According to r2SCAN, monoclinic WP2 (space group C2/m) (+2.4% axial strain in the [001] direction) has a lattice parameter a of 8.475 angstrom, a b-axis lattice constant of 3.172 angstrom, a c-axis length of 7.654 angstrom, a calculated density of 9.154 g/cm^3, a mean NN distance of 2.386 angstrom and a smallest first-neighbour distance of tungsten of 2.485 angstrom. In experiments on WP2 (alpha, monoclinic OsGe2-type, C2/m), a = 8.49, b = 3.162, c = 7.456 Å (single crystal, single-crystal X-ray diffraction, on the paper's own axes). In experiments on unstrained WP2 (α, C2/m), the density is 9.3 g/cm³.
At the PBEsol level, Ga2AlSb3 (space group Imm2) shows a lattice parameter a of 4.343 angstrom, a b-axis lattice constant of 13.01 angstrom, a c-axis length of 6.124 angstrom, a calculated density of 5.102 g/cm^3 and a mean NN distance of 2.650 angstrom.
According to PBEsol, orthorhombic Fe5Co2 (space group Fmmm) has a lattice parameter a of 2.789 angstrom, a b-axis lattice constant of 3.961 angstrom, a c-axis length of 27.73 angstrom, a calculated density of 8.610 g/cm^3, a mean NN distance of 2.414 angstrom and a smallest first-neighbour distance of iron of 2.412 angstrom.
At the PBEsol level, tetragonal Ti2CoAl3 (space group P4mm) (at p = 5 GPa) shows a lattice parameter a of 2.859 angstrom, a c-axis length of 10.20 angstrom, a calculated density of 4.694 g/cm^3, a mean NN distance of 2.570 angstrom, a smallest first-neighbour distance of titanium of 2.709 angstrom and a distance from titanium to the furthest atom in its first coordination sphere of 2.860 angstrom.
According to LDA, monoclinic Cd3Ga2SnO8 (space group Cm) (-1.2% (001) biaxial strain) has a lattice parameter a of 17.78 angstrom, a b-axis lattice constant of 3.276 angstrom, a c-axis length of 5.978 angstrom, a calculated density of 6.942 g/cm^3, a mean NN distance of 1.999 angstrom and a smallest first-neighbour distance of cadmium of 2.107 angstrom.
According to PBEsol, hexagonal AuCuSn2 (space group P-6m2) (-3% axial strain in the [1-100] direction) has a lattice parameter a of 4.155 angstrom, a c-axis length of 10.56 angstrom, a calculated density of 10.23 g/cm^3, a mean NN distance of 2.629 angstrom, a smallest first-neighbour distance of gold of 2.628 angstrom and a distance from gold to the furthest atom in its first coordination sphere of 2.858 angstrom.
At the PBE+U level, orthorhombic CoVO2F2 (space group Ama2) shows a lattice parameter a of 12.26 angstrom, a b-axis lattice constant of 6.790 angstrom and a c-axis length of 6.568 angstrom.
At the PBE level, tetragonal NaLi2F3 (space group I4/mmm) (+1% axial strain in the [001] direction) shows a lattice parameter a of 3.088 angstrom, a c-axis length of 12.88 angstrom, a calculated density of 2.538 g/cm^3, a mean NN distance of 2.017 angstrom, a smallest first-neighbour distance of sodium of 2.183 angstrom and a distance from sodium to the furthest atom in its first coordination sphere of 2.266 angstrom.
At the PBE level, monoclinic Cu7In3 (space group C2) (-1% axial strain in the [010] direction) shows a lattice parameter a of 9.379 angstrom, a b-axis lattice constant of 4.751 angstrom, a c-axis length of 7.330 angstrom, a calculated density of 8.753 g/cm^3, a mean NN distance of 2.647 angstrom and a smallest first-neighbour distance of indium of 2.667 angstrom.
According to PBE, Ba3WS6 (space group Fm-3m) (at 1.5 GPa) has a lattice parameter a of 10.44 angstrom, a calculated density of 4.597 g/cm^3, a mean NN distance of 2.679 angstrom, a smallest first-neighbour distance of tungsten of 2.362 angstrom, a distance from tungsten to the furthest atom in its first coordination sphere of 2.362 angstrom and a change in cell volume of -2.856 %.
According to PBE, Ba2HfZrTe6 (space group P-3m1) (at 3 GPa) has a lattice parameter a of 7.617 angstrom, a c-axis length of 6.446 angstrom, a calculated density of 6.716 g/cm^3, a mean NN distance of 3.045 angstrom, a smallest first-neighbour distance of barium of 3.792 angstrom and a distance from barium to the furthest atom in its first coordination sphere of 3.824 angstrom.
At the PBE+D3(BJ) level, Li2TeO3 (space group C2/c) shows a lattice parameter a of 4.999 angstrom, a b-axis lattice constant of 9.544 angstrom, a c-axis length of 13.08 angstrom, a calculated density of 4.053 g/cm^3, a mean NN distance of 1.900 angstrom and a β angle of the conventional unit cell of 95.51 degrees.